DFT results

r²SCAN predicts that YLuO3 (yttrium lutetium oxide) [P3m1] has a mass density of 7.868 g/cm^3, an average nearest-neighbour interatomic distance of 2.246 angstrom, a unit-cell parameter a of 3.620 angstrom, a length of lattice vector c of 5.800 angstrom and a mean bond length between the Lu site and its 4 nearest neighbours of 2.183 angstrom.

PBEsol gives indium oxide [C2/m] a mass density of 6.971 g/cm^3, an average nearest-neighbour interatomic distance of 2.090 angstrom, a unit-cell parameter a of 12.12 angstrom, a unit-cell parameter b of 3.313 angstrom, a length of lattice vector c of 6.865 angstrom and a β angle of the conventional unit cell of 106.3 °. In experiments on In2O3 (bcc, Ia-3), the density is 7.18 g/cm³.

PBE gives elpasolite Rb2KCrF6 a mass density of 3.462 g/cm^3, an average nearest-neighbour interatomic distance of 2.247 angstrom, a unit-cell parameter a of 8.969 angstrom and a mean bond length between the K site and its 6 nearest neighbours of 2.548 angstrom. In the lab, Rb2KCrF6 (Fm-3m) shows a = 8.817 Å (diffraction).

PBEsol gives GeScGaSe4 [I-4m2] a mass density of 5.425 g/cm^3, an average nearest-neighbour interatomic distance of 2.659 angstrom, a unit-cell parameter a of 5.370 angstrom, a length of lattice vector c of 10.68 angstrom and a mean bond length between the Ga site and its 6 nearest neighbours of 2.667 angstrom.

PBEsol gives aluminum arsenate [P-42_1m] a mass density of 5.005 g/cm^3, an average nearest-neighbour interatomic distance of 1.834 angstrom, a unit-cell parameter a of 4.531 angstrom, a length of lattice vector c of 5.362 angstrom and a mean bond length between the As site and its 6 nearest neighbours of 1.859 angstrom. In the lab, AlAsO4 (alarsite, P3121) shows a density of 3.32 g/cm³.

PBE predicts that ZnBi2TiO6 (zinc bismuth titanium oxide) [Amm2] has a mass density of 6.697 g/cm^3, an average nearest-neighbour interatomic distance of 1.937 angstrom, a unit-cell parameter a of 7.241 angstrom, a unit-cell parameter b of 6.141 angstrom, a length of lattice vector c of 6.995 angstrom and a shortest Bi–X distance (X any atom) of 2.158 angstrom.

PBEsol gives Sn5Ga3 [R-3m] a mass density of 7.025 g/cm^3, an average nearest-neighbour interatomic distance of 3.216 angstrom, a unit-cell parameter a of 6.468 angstrom, a length of lattice vector c of 15.71 angstrom and a mean bond length between the Sn site and its 12 nearest neighbours of 3.225 angstrom.

PBEsol gives InAgO [Cmme] a mass density of 7.211 g/cm^3, an average nearest-neighbour interatomic distance of 2.140 angstrom, a unit-cell parameter a of 6.465 angstrom, a unit-cell parameter b of 8.612 angstrom, a length of lattice vector c of 3.949 angstrom and a mean bond length between the Ag site and its 2 nearest neighbours of 2.084 angstrom.

PBE+D3(BJ) gives As2Sb2Se3Te3 [Cm] a mass density of 6.304 g/cm^3, an average nearest-neighbour interatomic distance of 2.772 angstrom, a unit-cell parameter a of 19.12 angstrom, a unit-cell parameter b of 4.032 angstrom, a length of lattice vector c of 6.978 angstrom and a β angle of the conventional unit cell of 97.14 °.

PBEsol predicts that intermetallic SrPbSn [P6_3/mmc] has a mass density of 6.839 g/cm^3, an average nearest-neighbour interatomic distance of 3.119 angstrom, a unit-cell parameter a of 4.704 angstrom, a length of lattice vector c of 20.95 angstrom and a mean bond length between the Pb site and its 7 nearest neighbours of 3.313 angstrom.

PBE gives Li3PS2Se2 [Fmm2] a mass density of 2.605 g/cm^3, an average nearest-neighbour interatomic distance of 2.270 angstrom, a unit-cell parameter a of 8.995 angstrom, a unit-cell parameter b of 9.187 angstrom, a length of lattice vector c of 8.449 angstrom and an average distance from the Li site to its first coordination shell of 3.161 angstrom.

PBEsol predicts that Fe3Mn6GeSi2 [P-3m1] has a mass density of 8.042 g/cm^3, an average nearest-neighbour interatomic distance of 2.387 angstrom, a unit-cell parameter a of 3.934 angstrom, a length of lattice vector c of 9.644 angstrom and an average distance from the Mn site to its first coordination shell of 2.536 angstrom.

PBE gives YGa3N4 (yttrium gallium nitride) [Cmmm] a mass density of 6.616 g/cm^3, an average nearest-neighbour interatomic distance of 2.147 angstrom, a unit-cell parameter a of 6.335 angstrom, a unit-cell parameter b of 8.717 angstrom, a length of lattice vector c of 3.219 angstrom and a mean bond length between the Ga site and its 6 nearest neighbours of 2.204 angstrom.

PBE gives intermetallic Sr2Ta2Ir4Ga [C2/m] a mass density of 11.41 g/cm^3, an average nearest-neighbour interatomic distance of 2.672 angstrom, a unit-cell parameter a of 11.94 angstrom, a unit-cell parameter b of 4.090 angstrom, a length of lattice vector c of 10.13 angstrom and a β angle of the conventional unit cell of 126.0 °.

PBE gives titanium dioxide-II a mass density of 4.211 g/cm^3, an average nearest-neighbour interatomic distance of 1.880 angstrom, a unit-cell parameter a of 4.582 angstrom, a unit-cell parameter b of 5.575 angstrom, a length of lattice vector c of 4.931 angstrom and a mean bond length between the Ti site and its 7 nearest neighbours of 2.157 angstrom. In experiments on it, the density is 4.37 g/cm³ (srilankite) and a = 4.531, b = 5.501, c = 4.906 Å (powder, on the paper's own axes).

PBEsol gives intermetallic Cu2AgSn [Fm-3m] a mass density of 9.595 g/cm^3, an average nearest-neighbour interatomic distance of 2.709 angstrom, a unit-cell parameter a of 6.256 angstrom and a mean bond length between the Ag site and its 8 nearest neighbours of 2.709 angstrom.

PBE predicts that CsLiNb2O6 [R3] has a mass density of 3.958 g/cm^3, an average nearest-neighbour interatomic distance of 2.021 angstrom, a unit-cell parameter a of 5.372 angstrom, a length of lattice vector c of 21.23 angstrom and a mean bond length between the Cs site and its 6 nearest neighbours of 3.110 angstrom.

PBEsol gives In3BP4 [P-43m] a mass density of 4.697 g/cm^3, an average nearest-neighbour interatomic distance of 2.229 angstrom, a unit-cell parameter a of 5.533 angstrom and a mean bond length between the B site and its 4 nearest neighbours of 2.046 angstrom.

PBEsol gives LuTaO4 [Pmn21] a mass density of 5.545 g/cm^3, an average nearest-neighbour interatomic distance of 1.929 angstrom, a unit-cell parameter a of 3.966 angstrom, a unit-cell parameter b of 6.472 angstrom, a length of lattice vector c of 9.797 angstrom and a mean bond length between the Lu site and its 5 nearest neighbours of 2.140 angstrom. Experimentally, LuTaO4 (phase not stated) has a density of 9.75 g/cm³.

r²SCAN predicts that HfSiO4 [Imm2] has a mass density of 3.204 g/cm^3, an average nearest-neighbour interatomic distance of 1.694 angstrom, a unit-cell parameter a of 5.824 angstrom, a unit-cell parameter b of 9.922 angstrom, a length of lattice vector c of 9.706 angstrom and a mean bond length between the Hf site and its 4 nearest neighbours of 1.928 angstrom. Experimentally, HfSiO4 (hafnon, I41/amd) has a density of 6.976 g/cm³ (X-ray).

PBEsol gives Ti4C3N [Pm-3m] (-1.5% uniaxial strain along [001]) a mass density of 5.204 g/cm^3, an average nearest-neighbour interatomic distance of 2.103 angstrom, a shortest C nearest-neighbour distance of 2.103 angstrom, a maximum first-shell bond length around carbon of 2.140 angstrom and an average strain perpendicular to the loading direction of 0.278 %.

PBE predicts that aluminum [I4_1/amd] has a mass density of 2.343 g/cm^3, an average nearest-neighbour interatomic distance of 2.728 angstrom, a unit-cell parameter a of 5.281 angstrom, a length of lattice vector c of 2.742 angstrom and a mean bond length between the Al site and its 6 nearest neighbours of 2.733 angstrom. In the lab, Al (cubic, Fm-3m) shows a density of 2.702 g/cm³.

PBE gives CuCd2ZnO4 [P3m1] a mass density of 6.026 g/cm^3, an average nearest-neighbour interatomic distance of 2.042 angstrom, a unit-cell parameter a of 3.428 angstrom, a length of lattice vector c of 11.31 angstrom and a mean bond length between the Cu site and its 4 nearest neighbours of 2.020 angstrom.

PBE gives ordered MnS0.5Se0.5 [R-3m] (alternating spin-up and spin-down (10-10) planes) a mass density of 5.059 g/cm^3 and an average nearest-neighbour interatomic distance of 2.576 angstrom.